Ca2OsInO6 in P21/c, Ga substituting for In, 1 in 4; HISS (remark: not the ground state); calculated widest gap near the Fermi level 3.023 eV; calculated gap between filled and empty levels 3.023 eV; net spin moment of the cell 12 μB; largest spin moment on one atom 1.763 μB
LaPt4Zn6 in P-6m2, no. 187, silver atom occupying a zinc lattice site (Ag_Zn) (11-fold site), 1 in 18; HSE06; density of states within about 0.4 eV of the Fermi level 0.316 states/eV per atom
CoPdRh2Sc4 in R-3m, no. 166; PET-OMat-S (machine-learned potential); elastic constant C44 39.23 GPa; Poisson's ratio (Hill average) 0.343; longitudinal speed of sound in a polycrystal 5.114 km/s; transverse speed of sound in a polycrystal 2.499 km/s; elastic Debye temperature 325.9 K
CO4Si in P2_1, no. 4, neutral oxygen vacancy (V_O) (site 3 of 4), 24-atom cell, from the pure elements; PBEsol; formation energy 4.92 eV
SSb3Sc5 in P6_3/mcm, no. 193, indium atom occupying a scandium lattice site (In_Sc) (8-fold site), 5% In; HSE03; density of states within about 0.4 eV of the Fermi level 0.580 states/eV per atom
Hg3Y (0001) in P6_3/mmc, no. 194, 9.7 Å film; PET-OMAD-S (machine-learned potential); surface energy 0.79 J/m2
BiSb5Sr8 in I-4, no. 82; optB88-vdW; density of states within about 0.4 eV of the Fermi level 0.760 states/eV per atom
F4OV2 in C2/c, no. 15; LDA; magnetic moment 0.57 μB/atom
NbMoSi in P-62m, (10-10) surface, 17.9 Å film; LDA; calculated band gap 0.00 eV
CdHgOSe in Pca2_1, no. 29, gold atom occupying a mercury lattice site (Au_Hg), 1 in 8; SevenNet-0 (machine-learned potential); substitution energy 0.27 eV
F8MgO2V2 in C2/m, no. 12; r2SCAN+rVV10; calculated smallest direct gap 3.775 eV
GeLi2S4Sn in Cm, no. 8, neutral sulfur vacancy (V_S) (site 1 of 3), 32-atom cell, from the pure elements; r2SCAN+SOC (remark: doubtful: it includes the strain energy of another functional's geometry); formation energy 2.09 eV
η2-AlCu; rev-vdW-DF2; density of states within about 0.4 eV of the Fermi level 0.210 states/eV per atom
KAuCl2 in P63/mmc, Te substituting for Cl, 1 in 16; r2SCAN; lattice constant a 4.866 Å; lattice constant c 14.83 Å; mean distance from the doped site to its nearest neighbour 2.463 Å; change in volume per atom 1.332 %
Hf2NiSi3 in Fmmm, Sn substituting for Si (site 1 of 2), 1 in 18; r2SCAN; substitution energy 2.29 eV
GaLiO2 (110) in I-42d, no. 122, 6.3 Å film; HSE06; calculated smallest direct gap 4.426 eV [lab value: bulk GaLiO2 (Pna21): band gap 5.6 eV (powder, optical band gap)]
Cu2AlTeSe2 in Cmc21; HSE06; density of states within about 0.4 eV of the Fermi level 0.444 states/eV per atom
CrRu2Zn (110) in P4/mmm, no. 123, 8.1 Å film; r2SCAN; mean distance to the nearest neighbour 2.455 Å; distance between the film's outermost nuclei 6.640 Å; shortest distance between two atoms 2.321 Å
MAX-phase InNZr2, sodium atom occupying a zirconium lattice site (Na_Zr), 1 in 16; r2SCAN; substitution energy 1.99 eV
GeRh4TiZn2 in P4/mmm, no. 123, silicon atom occupying a germanium lattice site (Si_Ge), 1 in 4; MACE-MPA-0 (machine-learned potential); substitution energy -0.67 eV
CdPb4S5 in I4/m, no. 87; HISS; calculated smallest direct gap 1.687 eV; hole mass (harmonic mean over directions) 0.338 m_e
BiIn2NiPd in P3m1, no. 156; MACE-MPA-0 (machine-learned potential); elastic constant C44 27.24 GPa; Poisson's ratio (Hill average) 0.353; longitudinal speed of sound in a polycrystal 3.356 km/s; transverse speed of sound in a polycrystal 1.600 km/s; elastic Debye temperature 194.2 K
La2Ni3 (110) in Cmce, no. 64, 8.8 Å film; PBEsol; work function 3.00 eV
Ga8Sn in I4/mmm, (110) surface, 12.3 Å film; LDA; density of states within about 0.2 eV of the Fermi level 0.391 states/eV per atom